{"formula": "Ca2Zn4AlSn3", "sg": "C222", "xc": "SG4", "V/N [Å^3/atom]": 21.6}
{"formula": "CrRh", "sg": "P4/mmm", "case": "(110)-oriented surface, 9.2 Å thick film", "xc": "LDA", "remark": "doubtful", "calculated energy gap [eV]": 0.00}
{"formula": "MnO2", "sg": "Pnnm", "xc": "PBEsol", "average DOS within approximately ±0.4 eV of the Fermi level [states/eV per atom]": 0.272, "maximum atom-resolved spin moment [μ_B]": 2.255, "expt.": "MnO2 (P42/mnm): ordered moment = 2.34 μB (for Mn)"}
{"formula": "CuIn2PSe2", "sg": "I-4m2", "xc": "SevenNet-0 (machine-learned potential)", "V/N [Å^3/atom]": 25.7}
{"formula": "CuZn2GaTe4", "sg": "I-42m", "case": "Br substituting for Te, 1 in 16", "xc": "HSE06", "calculated max. energy gap near E_F [eV]": 0.994, "calculated E_gap (HOMO-LUMO) [eV]": 0.000}
{"formula": "ZnSnPSb", "sg": "I212121", "case": "C substituting for P, 1 in 8", "xc": "HSE06", "calculated max. energy gap near E_F [eV]": 0.266, "calculated E_gap (HOMO-LUMO) [eV]": 0.000}
{"formula": "SnGeTe2", "sg": "R3m", "case": "isolated sheet, 1 monolayer", "xc": "HSE12s", "remark": "doubtful", "E_vac − E_CBM [eV]": 4.35}
{"formula": "Sc3GeN", "sg": "P4/mbm", "case": "(100)-oriented surface, 6.1 Å thick film", "xc": "r2SCAN+SOC", "average DOS within approximately ±0.2 eV of the Fermi level [states/eV per atom]": 1.041}
{"formula": "CrAl3", "case": "(0001) film, about 9 Å thick, with Ga for the outermost Al", "xc": "HSE06", "net spin moment [μB per atom]": 0.84}
{"formula": "Ca4Au2Ge", "sg": "R-3m", "case": "(10-11)-oriented surface, 8.6 Å thick film", "xc": "PBEsol", "surface energy γ [J/m2]": 0.75}
{"formula": "CdHgZnSe3", "sg": "Cm", "case": "(010) surface, 8.4 Å film", "xc": "HISS", "calculated energy gap [eV]": 2.34}
{"formula": "Sn4Ge3", "sg": "P1", "case": "neutral Ge vacancy (site 1 of 6), 28-atom host supercell", "xc": "SCAN", "remark": "doubtful: a label or description may not fit the structure that was computed", "average DOS within approximately ±0.4 eV of the Fermi level [states/eV per atom]": 0.261}
{"formula": "Si2GeSn", "sg": "R3m", "case": "neutral Si vacancy (next to 4 Ge), 32-atom host supercell", "xc": "PBEsol", "average DOS within approximately ±0.4 eV of the Fermi level [states/eV per atom]": 0.145}
{"formula": "Ti6MoCo5", "sg": "Cmmm", "xc": "r2SCAN+rVV10", "average DOS within approximately ±0.4 eV of the Fermi level [states/eV per atom]": 0.900}
{"formula": "GaAlS2Se", "sg": "Cm", "case": "neutral antisite Ga on the Al sublattice, 30-atom host supercell", "xc": "r2SCAN", "average outward breathing displacement of the defect's nearest neighbours [Å]": 0.024, "displacement d_max of the most displaced host atom [Å]": 0.036}
{"formula": "HfP2S6", "sg": "Fdd2", "case": "Ge substituting for P, 1 in 8", "xc": "PET-MAD-S 1.6 (machine-learned potential)", "substitutional energy [eV]": 0.59}
{"formula": "In5Al3P3As5", "sg": "Pm", "xc": "r2SCAN", "a-axis lattice constant [Å]": 7.170, "b-axis length [Å]": 4.137, "lattice constant c [Å]": 13.60}
{"formula": "MgHgTe2", "sg": "I-42d", "case": "(110) surface, 6.8 Å film", "xc": "HSE06", "ionization potential [eV]": 5.77}
{"formula": "ScTi4Ir5", "sg": "P4/mmm", "xc": "PET-OMAD-S (machine-learned potential)", "elastic constant C44 [GPa]": 81.55, "Poisson's ratio ν_H in the Hill approximation": 0.329, "longitudinal sound velocity v_l (polycrystalline) [km s⁻¹]": 4.859, "speed of sound (shear waves, polycrystal) [km s⁻¹]": 2.456, "elastic Debye temperature θ_D [K]": 332.8}
{"formula": "GeSnO4", "sg": "I4_1md", "xc": "PBEsol", "largest normal-mode wavenumber at the simulation cell's Brillouin-zone center [1/cm]": 797.4}
{"formula": "PbGe3STe3", "sg": "Cm", "xc": "PET-OMat-S (machine-learned potential)", "modulus of rigidity (Hill average) [GPa]": 11.93, "VRH-averaged elastic modulus E [GPa]": 31.43, "largest normal-mode wavenumber at the simulation cell's Brillouin-zone center [1/cm]": 204.2, "Poisson's ratio ν_H in the Hill approximation": 0.318, "longitudinal sound velocity v_l (polycrystalline) [km s⁻¹]": 2.712, "speed of sound (shear waves, polycrystal) [km s⁻¹]": 1.401}
{"formula": "Ba4LaSn3O12", "sg": "Im-3m", "case": "Ge-for-Sn substitution, 1 in every 6 substituted", "xc": "PBEsol", "average DOS within approximately ±0.4 eV of the Fermi level [states/eV per atom]": 0.574}
{"formula": "In4Al3P4As3", "sg": "Cm", "case": "S-for-P substitution (site 3 of 4), 1 in every 12 substituted", "xc": "PBEsol", "remark": "doubtful", "substitutional energy [eV]": 0.14}
{"formula": "SnGeSe4", "case": "Sb-for-Sn substitution in a sheet, 1 in every 4 substituted", "xc": "EV93", "remark": "doubtful", "vacuum work function [eV]": 4.97}
{"formula": "RuNi3InSi7", "sg": "P1", "case": "closely spaced impurity pair", "xc": "HSE06", "average DOS within approximately ±0.4 eV of the Fermi level [states/eV per atom]": 0.209}
{"formula": "eta-AuSn4", "sg": "Ccce", "case": "(001)-oriented surface, 13.0 Å thick film", "xc": "r2SCAN", "remark": "doubtful", "average DOS within approximately ±0.2 eV of the Fermi level [states/eV per atom]": 0.407}
{"formula": "Yb3Si5", "sg": "P31m", "case": "In-for-Si substitution (3-fold site), 1 in every 15 substituted", "xc": "PET-OMat-S (machine-learned potential)", "substitutional energy [eV]": 1.15}
{"formula": "IrGe", "sg": "Pnma", "xc": "r2SCAN", "formation energy [eV atom⁻¹]": -0.33, "expt.": "formation enthalpy = -66.21 kJ/mol (direct synthesis calorimetry)"}
{"formula": "GdSeO3Cl", "sg": "Pnma", "case": "(010)-oriented surface, 3.5 Å thick film", "xc": "PBEsol", "maximum atom-resolved spin moment [μ_B]": 6.819}
{"formula": "Ru2In3Pb", "sg": "Fmmm", "xc": "r2SCAN", "V/N [Å^3/atom]": 21.6}
{"formula": "AlB2-type ZrB2", "case": "Sb-for-Zr substitution, 1 in every 8 substituted", "xc": "BLYP", "average DOS within approximately ±0.4 eV of the Fermi level [states/eV per atom]": 0.164}
{"formula": "Ta3WIr4", "sg": "Pmmm", "case": "Pd-for-Ir substitution (next to 4 Ir, 6 Ta and 2 W), 1 in every 16 substituted", "xc": "r2SCAN", "a-axis lattice constant [Å]": 3.890, "b-axis length [Å]": 3.990, "lattice constant c [Å]": 8.044, "avg. dopant–NN distance (12 neighbors) [Å]": 2.816, "volumetric strain based on volume per atom [%]": 0.051}